Simulation summary

NbS$_2$ (space group P$\bar{3}$m1) (biaxially strained by +1% in the (0001) plane) was studied in PBE+D3(BJ), where its a-axis length equals 3.350 Å, its unit-cell edge length c equals 5.700 Å, its ρ equals 4.707 g/cm³, its avg. NN distance r$_{NN}$ equals 2.473 Å, its shortest center-to-vertex distance in the Nb coordination polyhedron equals 2.473 Å and its longest Nb–neighbour distance in the first coordination sphere equals 2.473 Å. When NbS2 (P-3m1) is measured, a = 3.42, c = 5.938 Å (film, 293 K, synchrotron powder XRD). When unstrained NbS2 (R3m) is measured, the density is 4.54 g/cm³. tetragonal ZrOS was studied in PBE, where its a-axis length equals 3.611 Å, its unit-cell edge length c equals 6.392 Å, its ρ equals 5.550 g/cm³, its avg. NN distance r$_{NN}$ equals 2.384 Å, its shortest center-to-vertex distance in the O coordination polyhedron equals 2.200 Å and its longest O–neighbour distance in the first coordination sphere equals 2.200 Å. Measurements on ZrOS (cubic, P213) find a density of 4.87 g/cm³. Eu$_3$Au$_7$B$_2$ (space group P6$_3$/mmc) was studied in PBE+U, where its a-axis length equals 6.000 Å and its unit-cell edge length c equals 15.31 Å. tetragonal NdCo9Si4 (space group No. 140) was studied in PBE, where its a-axis length equals 7.734 Å and its unit-cell edge length c equals 11.47 Å. As measured, it has a = 7.788, c = 11.509 Å (tetragonal derivative of NaZn13 type, x-ray diffraction).